Calculated properties

We ran PET-OMat-S (machine-learned potential) on TaAs in P-6m2 and found that its ΔEf is -0.51 eV/atom.

We ran MACE-MPA-0 (machine-learned potential) on M'-LuTaO4 in P2/c (remark: doubtful: it relaxed to a cell whose proportions differ from the given one's by over 8%) and found that its ΔEf is -3.47 eV/atom.

When Na2SnO2 in P212121 is calculated with PBEsol, the bulk modulus is 33 GPa.

We ran PBEsol on MgAl in Fd-3m and found that its cell volume per atom is 19.1 Å^3/atom.

As measured, YNbO4 (C2/c) has a density of 5.52 g/cm³. We ran PBE on YNbO4 in P21 and found that its lattice constant a is 5.243 Å, its b is 5.221 Å, its lattice constant c is 5.428 Å, its density ρ is 5.552 g/cc, its average nearest-neighbor distance is 2.018 Å and its angle between the a and c axes of the conventional cell is 98.31 degrees.

When Li3VNi3O8 in R-3m is calculated with PET-OMat-S (machine-learned potential), the lowest zone-center optical phonon frequency (negative if imaginary) is -201.6 cm-1.

Measurements on MnP (Pnma) find a volume of 12.34 Å³/atom (diffraction). We ran PBEsol on MnP in P63/mmc (remark: not the ground state; doubtful: it relaxed to a cell whose proportions differ from the given one's by over 8%) and found that its cell volume per atom is 12.1 Å^3/atom.

When Ag7Cu5Sn3Sb in Pmm2 is calculated with PBE, the longest center-to-vertex distance in the Ag coordination polyhedron is 3.403 Å.